1. CrV2O7 (space group C2): r²SCAN net magnetization 0.20 μB per atom
2. CaPtSi (space group P63/mmc): GGA-PBE net magnetization 0.00 μB per atom
3. LuAuCd (space group P-62m): r²SCAN net magnetization 0.00 μB per atom
4. monogermane (GeH4) (space group Imm2): r2SCAN+D4 net magnetization 0.00 μB per atom
5. CaLaSbBr2 (space group P21/m): GGA-PBE net magnetization 0.00 μB per atom
6. CaNi(CN)2 (space group R-3m): r2SCAN+rVV10 net magnetization 0.00 μB per atom
7. Na5AuSb2 (space group Pmma): r2SCAN+rVV10 net magnetization 0.00 μB per atom
8. Ca2ScInSe5 (space group P-3m1): r²SCAN net magnetization 0.00 μB per atom
9. brownmillerite Ca2Co2O5 (space group Ima2): r²SCAN net magnetization 0.18 μB per atom
10. NaTl2MoF6 (space group Fm-3m): r²SCAN net magnetization 0.30 μB per atom
11. Ruddlesden-Popper Sr2SnO4 (space group I4/mmm): HSEsol net magnetization 0.00 μB per atom
12. Mg4TlSb3 (space group P4/mmm): r²SCAN net magnetization 0.00 μB per atom
13. CuMn2(HAsO4)2(OH)2 (space group P21/c): r²SCAN net magnetization 0.00 μB per atom
14. CoPa2O6 (space group C2/m): r2SCAN+U net magnetization 0.00 μB per atom
15. CaLa2ZrO6 (space group P21): r²SCAN net magnetization 0.00 μB per atom
16. YCd2 (space group P4/nmm): r²SCAN net magnetization 0.00 μB per atom
17. Pd4As2Se7 (space group P1): r²SCAN net magnetization 0.00 μB per atom
18. SrMgTiO4 (space group P4/nmm): r²SCAN net magnetization 0.00 μB per atom
19. LiMnTe2 (space group P3121): r²SCAN net magnetization 1.00 μB per atom
20. Na3Cu3As2 (space group R-3m): GGA-PBE net magnetization 0.00 μB per atom
21. Cu2S (space group P4212): r2SCAN+rVV10 net magnetization 0.00 μB per atom
22. FeCl2 (space group Cmc21): r2SCAN+U+rVV10 net magnetization 1.33 μB per atom [observed: FeCl2 (R-3m): saturation moment per atom 1.467 μB (single crystal, in a saturating field, 4.2 K, saturation magnetisation above the metamagnetic transition)]
23. YReB4 (space group Pbam): r²SCAN net magnetization 0.00 μB per atom
24. LiCa2AlGe2 (space group P3m1): r²SCAN net magnetization 0.00 μB per atom
25. Sc3SnB5 (space group P-6m2): GGA-PBE net magnetization 0.00 μB per atom
26. Ca5NiZn4 (space group P-1): r²SCAN net magnetization 0.00 μB per atom
27. KPbP (space group P63mc): r2SCAN+rVV10 net magnetization 0.00 μB per atom
28. LiFe4AlO8 (space group C2/m): r2SCAN+U net magnetization 0.00 μB per atom [observed: Li(Fe0.8Al0.2)5O8 (alloy): saturation moment per atom 0.0886 μB (absolute saturation, 0 K)]
29. Na2PtP (space group P63/mmc): r²SCAN net magnetization 0.00 μB per atom
30. MgNi3O6 (space group R3): r²SCAN net magnetization 0.20 μB per atom
31. Rb2TlInF6 (space group Fm-3m): HSE net magnetization 0.00 μB per atom
32. Cu2Ta3S6 (space group Cm): GGA-PBE net magnetization 0.00 μB per atom